Crystal & Symmetry & experimental value & Theory & Remark & Result \\
\hline
Cr2CoPt9 & P4/mmm & - & r2SCAN meta-GGA & - & heat of formation -0.3 eV per atom \\
Fr2AsCl5 & I4mm & - & r²SCAN+rVV10 & - & average Bader charge of Fr 0.89 e; average Bader charge of As 1.33 e; average Bader charge of Cl -0.62 e \\
K5AuO2Te & P4/mmm & - & r²SCAN+rVV10 & - & calculated band gap Eg 1.4 eV \\
PdPtZn6 & P4/mmm & - & r2SCAN meta-GGA & - & distance between the nearest platinum and zinc atoms 2.69 angstrom; nearest-neighbour Zn–Zn distance 2.69 angstrom; distance between the nearest palladium and zinc atoms 2.70 angstrom \\
La5InSn2 & I4/mcm & - & r2SCAN meta-GGA & - & mean Bader atomic volume of lanthanum 28.1 Å^3; mean Bader atomic volume of indium 37.1 Å^3; mean Bader atomic volume of tin 43.5 Å^3 \\
Hf2WAl & P4/mmm & - & r2SCAN meta-GGA & - & volume per atom 19 Å3/atom \\
Y2NiRh3 & R-3m & - & r2SCAN meta-GGA & - & number of electrons in occupied 4d states per Y atom 2.1; centre of gravity of the occupied Y 4d states with respect to the Fermi energy -2.63 eV; number of electrons in occupied 3d states per Ni atom 8.8; centre of gravity of the occupied Ni 3d states with respect to the Fermi energy -1.85 eV; number of electrons in occupied 4d states per Rh atom 8.3; centre of gravity of the occupied Rh 4d states with respect to the Fermi energy -2.65 eV \\
Ca2Cu3Ga4 & Fmmm & - & r2SCAN meta-GGA & - & mean Bader atomic volume of calcium 13.8 Å^3; mean Bader atomic volume of copper 16.8 Å^3; mean Bader atomic volume of gallium 20.7 Å^3 \\
Sc5TaC4 & C2/m & - & r2SCAN meta-GGA & metallic, and in good metals electrons carry most of the heat & B/G ratio 1.33; longitudinal acoustic velocity 7.22 km s⁻¹; transverse speed of sound 4.42 km s⁻¹; average sound speed v_avg 4.88 km s⁻¹; θ_Debye 592 K; κ_min 1.5 W/m-K \\
B19 TiAu martensite & - & - & r2SCAN meta-GGA & - & net magnetic moment μ 0.0 μ_B/atom \\
TiVO4 & Cmmm & - & r²SCAN+U & - & elastic tensor component C11 513 GPa; elastic tensor component C12 23.4 GPa; elastic tensor component C13 187 GPa; elastic tensor component C22 505 GPa; elastic tensor component C23 178 GPa; elastic tensor component C33 480 GPa \\
NaSb3F10 & P63 & optical gap = 5.0 eV (at an unstated temperature), band gap = 5.0 eV & HSE06 hybrid DFT & - & calculated Eg^dir 6.35 eV; calculated Eg^SOC 6.28 eV; calculated minimum vertical band gap in the presence of SOC 6.28 eV \\
Ru3Al2B2 & Cmmm & - & r2SCAN meta-GGA & - & elastic tensor component C11 393 GPa; elastic tensor component C12 212 GPa; elastic tensor component C13 155 GPa; elastic tensor component C22 357 GPa; elastic tensor component C23 160 GPa; elastic tensor component C33 466 GPa \\
ordered GeTe0.5S0.5 & P21/m & - & r2SCAN meta-GGA & - & electron effective mass at 10° from the normal to the bc plane 0.14 mₑ; conduction-band effective mass along b 1.1 mₑ; electron effective mass me* at 10° from c 1.5 mₑ \\
LaYS3 & P21/m & - & r²SCAN+rVV10 & - & conduction-band effective mass along b 0.38 mₑ; electron effective mass me* at 11° from c 0.44 mₑ; electron effective mass at 11° from the normal to the bc plane 1.5 mₑ \\
Dy6Zn23 & Fm-3m & - & r2SCAN meta-GGA & - & volume per atom 17 Å3/atom \\